Computed values

With the Bethe-Salpeter equation (on r2SCAN's bands), we obtain for potassium sodium aluminum hydride (K$_2$NaAlH$_5$) (space group #25) (gap: G0W0) a binding energy of the lowest singlet exciton by the Bethe-Salpeter equation of 0.662 eV, a separation of the lowest singlet from the first that isn't dark of 655 meV and a height of the lowest singlet exciton above the lowest triplet of 204.0 meV.
Calculations on cesium mercury zinc fluoride (Cs$_2$HgZnF$_6$) (space group #123) with r2SCAN+rVV10 yield a formation energy of -2.54 eV/atom.
With r2SCANh, we obtain for LaBeZnH7 (space group Cm) a calculated least direct gap of 3.27 eV and a density of 3.86 g/cm³.
With r2SCAN meta-GGA, we obtain for cesium copper chloride (CsCuCl$_2$) (space group #63) a density of 4.10 g/cm³, an energy above competing phases of 36 meV/atom and a cohesive energy of 3.22 eV/atom.
Calculations on rubidium sodium vanadium selenide (RbNaVSe$_3$) (space group #15) with HSE06 hybrid DFT yield a calculated band gap of 1.32 eV.
With r2SCAN+U, we obtain for manganese uranium oxide (Mn$_2$UO$_6$) (space group #136) a largest atomic moment of 3.35 μB, a magnetisation of 0.00 T and a lead of parallel spins over the best other order of -9 meV per magnetic atom.
With DFT (PBE), we obtain for Ti2OsPt (space group I4/mmm) a magnetic moment of 0.00 μB/atom.
Calculations on cesium nickel tin chloride (Cs$_2$NiSnCl$_6$) (space group #187) with r2SCAN+rVV10 yield a magnetic moment of 0.00 μB/atom.
With r2SCAN meta-GGA, we obtain for chromium aluminum silicide (CrAlSi) (space group #153) a density of 4.66 g/cm³, an energy above competing phases of 67 meV/atom, a cohesive energy of 4.09 eV/atom and a states at Fermi level of 0.29 per eV per atom.
With r2SCAN meta-GGA, we obtain for Ag$_6$Al$_2$Si$_2$O$_9$ (space group #1) a density of 5.60 g/cm³ and a cohesive energy of 4.97 eV/atom.
Calculations on CrAsO$_3$ (space group #163) with r2SCAN+rVV10 yield a bulk modulus of 49 GPa.
With r2SCAN meta-GGA, we obtain for silver titanium fluoride (AgTiF$_6$) (space group #5) (remark: the magnetic order is undecided) a largest atomic moment of 0.52 μB, a magnetisation of 0.10 T and a lead of parallel spins over the best other order of 0.0 meV per magnetic atom.
With r2SCAN+rVV10, we obtain for NbReO4Br4 (space group C2) a calculated band gap of a free layer of 0.79 eV.
With r2SCAN meta-GGA, we obtain for intermetallic In$_4$PbBi$_5$ (space group #156) a volume of 39.0 Å³/atom.
Calculations on NaFe4VO8 (space group C2/m) with r2SCAN+U yield a density of 4.69 g/cm³.
Calculations on LiBH$_4$ (space group #186) with r2SCAN meta-GGA yield a formation energy of -0.33 eV/atom. Measurements on LiBH4 (Pnma) find a formation enthalpy of -184 kJ/mol, or -0.318 eV/atom (298 K).
Calculations on thallium hafnium selenide (Tl$_2$HfSe$_3$) (space group #11) with r2SCAN+rVV10 yield a volume of 27.8 Å³/atom. Measurements on Tl2HfSe3 (P21/m) find a volume of 27.78 Å³/atom (296 K, diffraction).
With HSE06 hybrid DFT, we obtain for calcium dysprosium scandium selenide (CaDyScSe$_4$) (space group #10) (remark: 4f levels left out) a calculated least direct gap of 1.78 eV.
Calculations on barium mercury telluride (BaHgTe$_2$) (space group #140) with HSE06 hybrid DFT yield a magnetic moment of 0.00 μB/atom.
With a Pourbaix diagram (r2SCAN, with tabulated energies of ions and oxides), we obtain for Mn$_2$ScO$_5$(OH) (space group #8) (pH: 14) a largest driving force to decompose in water at pH 14 from 0.6 to 1.5 V of 0.10 eV per atom, a largest share of its atoms other than O and H that dissolve or leave as gas at pH 14 from 0.6 to 1.5 V of 67 % and a volume of the solids with oxygen that it turns into where it is least stable at pH 14 from 0.6 to 1.5 V, over its own of 0.3.
With DFT (PBE), we obtain for NaBF$_4$ (space group #20) a calculated least direct gap of 7.16 eV.
Calculations on Sb (space group P63mc) with r2SCAN+rVV10 yield a calculated band gap of 0.00 eV. When Sb (amorphous) is measured, the band gap is 0.1 eV.
With r2SCAN meta-GGA, we obtain for Zr8O3 (space group I4/mmm) a calculated band gap of 0.00 eV.
Calculations on Cu2SmO4 (space group #15) with DFT (PBE) (remark: 4f moments left out) yield a largest atomic moment of 0.39 μB, a magnetisation of 0.00 T, a size of the spin polarisation at Fermi level of 0.0 % and a lead of parallel spins over the best other order of -1 meV per magnetic atom.